Calculations on YHF [F-43m] (P = 12 GPa) with r2SCAN meta-GGA yield a volume of 11.8 Å³/atom. With PET-OMat-S (machine-learned potential), we obtain for BaTiGa₄ [P6/mmm] a volume of 22.2 Å³/atom. Calculations on FePb₂TaO₆ [Pmm2] with DFT (PBE) yield a volume of 13.3 Å³/atom. With DFT (PBE), we obtain for Pb3C2Ge [P3m1] a volume of 23.2 Å³/atom. With SevenNet-0 (machine-learned potential), we obtain for thiospinel CuNi₂S₄ a volume of 15.5 Å³/atom. Calculations on W₂MoSi₆ [Immm] with PET-OMat-S (machine-learned potential) yield a volume of 13.6 Å³/atom. Calculations on Cd₄SSeTe₂ [P3m1] with MACE-MPA-0 (machine-learned potential) yield a volume of 32.4 Å³/atom. With optB88-vdW, we obtain for RuCuAl₄ [Cmmm] (ε_biax = -1% in the (100) plane) a volume of 14.2 Å³/atom. With DFT (PBE), we obtain for AlGaP₂ [P3m1] (ε_biax = +1% in the (0001) plane) a volume of 21.2 Å³/atom. With DFT (PBEsol), we obtain for Ba₂Zr₂Ni₃O₈ [I4/mmm] a volume of 13.6 Å³/atom. Calculations on L12 Pt₃Fe [Pm-3m] with PET-OMat-S (machine-learned potential) yield a volume of 14.9 Å³/atom. In the lab, it shows a volume of 14.42 Å³/atom (diffraction). With DFT (PBEsol), we obtain for chalcopyrite copper aluminum diselenide (ε_biax = +3% in the (001) plane) a volume of 21.8 Å³/atom. Measurements on unstrained CuAlSe2 (I-42d) find a volume of 21.54 Å³/atom (diffraction). Calculations on NbSiC₂ [P3m1] with DFT (PBE) yield a volume of 12.4 Å³/atom. With PBE+D3(BJ), we obtain for Ag₇In₃ [P3m1] (ε_biax = -1.5% in the (0001) plane) a volume of 18.8 Å³/atom. With DFT (PBE), we obtain for TiTa₂NbN₄ [P2/m] (P = 3 GPa) a volume of 10.4 Å³/atom. With MACE-MPA-0 (machine-learned potential), we obtain for NaAgH2O2 [Pm] a volume of 11.9 Å³/atom. Calculations on HfSnO₂Te₂ [Cmmm] (P = 16 GPa) with DFT (PBEsol) yield a volume of 17.8 Å³/atom. With MACE-MPA-0 (machine-learned potential), we obtain for NbMoNi₆ [P-6m2] a volume of 12.2 Å³/atom. With DFT (PBEsol), we obtain for Sr₃Nb₂S₇ [C2/m] (P = 1 GPa) a volume of 22.7 Å³/atom. With DFT (PBE), we obtain for Mn4Sb3As [P-6m2] a volume of 19.2 Å³/atom. Calculations on TaVO₅ [I4mm] (P = 8 GPa) with DFT (PBEsol) yield a volume of 16.0 Å³/atom. When TaVO5 (Pnma) at ambient pressure is measured, the volume is 16.19 Å³/atom (diffraction). Calculations on GeSi₂O₆ [C222] (-0.5% [100] uniaxial strain) with r2SCAN meta-GGA yield a volume of 14.5 Å³/atom. With AM05, we obtain for VSnS₄ [Cmmm] (P = 2 GPa) a volume of 20.2 Å³/atom. With DFT (PBEsol), we obtain for W₃Mo₅N₈ [P-3m1] a volume of 9.9 Å³/atom.